Calculated properties

GaAg2Li [Fm-3m]; DFT-r2SCAN; calculated E_gap 0.00 eV
AlInPAs [Pmm2]; DFT-HSE06; calculated E_gap 1.76 eV
HfZrO4 [P21/m]; DFT-r2SCAN; calculated E_gap 4.82 eV
AlGaInP3 [Cm]; PBE0@PBE; calculated E_gap 2.85 eV
MgSn2O3 [P3m1]; HSE06@PBE; calculated E_gap 1.21 eV
WMoS4, sheet; DFT-PBEsol; calculated E_gap 1.82 eV
WS2 (tungsten disulfide) [P6_3/mmc], (0001)-plane biaxial strain: +2.4%; DFT-HSE06; calculated E_gap 1.24 eV; vs measured: unstrained WS2 (2H, P63/mmc): band gap = 1.4 eV (bulk, indirect)
YGaN2 [Cm]; HSE06@PBE; calculated E_gap 2.26 eV
HgSrPBr [Pmm2], uniaxially strained by +2% along [010]; HSE06@PBE; calculated E_gap 0.97 eV
NaAuBr3 [C2/m]; DFT-HSE06; calculated E_gap 0.85 eV
InTe (indium monotelluride) [R3m]; MS2; calculated E_gap 0.45 eV; vs measured: InTe (I4/mcm): band gap = 0.22 eV (polycrystal, optical absorption)
Cr5TaN6 [P-6m2]; DFT-r2SCAN; calculated E_gap 0.00 eV